DFT results

Zr3GeO8 in I-42m; r2SCAN meta-GGA; cell volume per atom: 11.0 Å³ per atom; vs experiment: volume 10.91 Å³/atom (diffraction)
GdSn2V8SbO28 in P-1; r2SCAN meta-GGA; cell volume per atom: 17.4 Å³ per atom
Na2Y3AgTe6 in C2/m; r2SCAN+rVV10; cell volume per atom: 30.2 Å³ per atom
Cu16Zn7InSn8PTe7Se24 in Cm; HSEsol; cell volume per atom: 24.0 Å³ per atom
LuRuAl in Pnma; r2SCAN meta-GGA; cell volume per atom: 18.1 Å³ per atom
WMoS4 in Pc; rev-vdW-DF2; cell volume per atom: 17.9 Å³ per atom
LiIr3O6 in Pnnm; r2SCAN meta-GGA; cell volume per atom: 10.1 Å³ per atom
Rh2In2Sb in P2_1/m; r2SCAN meta-GGA; cell volume per atom: 19.4 Å³ per atom
W3Ni4Pd5 in Pmmm; r2SCAN meta-GGA; cell volume per atom: 13.5 Å³ per atom
Rb3Sc2AlF12 in P-1, spin-restricted; r2SCAN meta-GGA; cell volume per atom: 15.8 Å³ per atom
NaCa14B5N15 in P4/m; r2SCAN meta-GGA; cell volume per atom: 14.6 Å³ per atom
Li13W15N28 in R-3; r2SCAN meta-GGA; cell volume per atom: 9.8 Å³ per atom
thorium dicarbide in I4/mmm, spin-restricted; r2SCAN meta-GGA; cell volume per atom: 15.4 Å³ per atom; vs experiment: ThC2 (C2/c): volume 14.69 Å³/atom (diffraction)
Li3Ga3N4 in I-42m; HSE06 hybrid DFT; cell volume per atom: 9.9 Å³ per atom
WSiP3 in P-3m1; r2SCAN meta-GGA; cell volume per atom: 18.4 Å³ per atom
CaCu5-type ThCo5, spin-restricted; r2SCAN meta-GGA; cell volume per atom: 13.3 Å³ per atom; vs experiment: ThCo5 (P6/mmm): volume 14.43 Å³/atom (diffraction)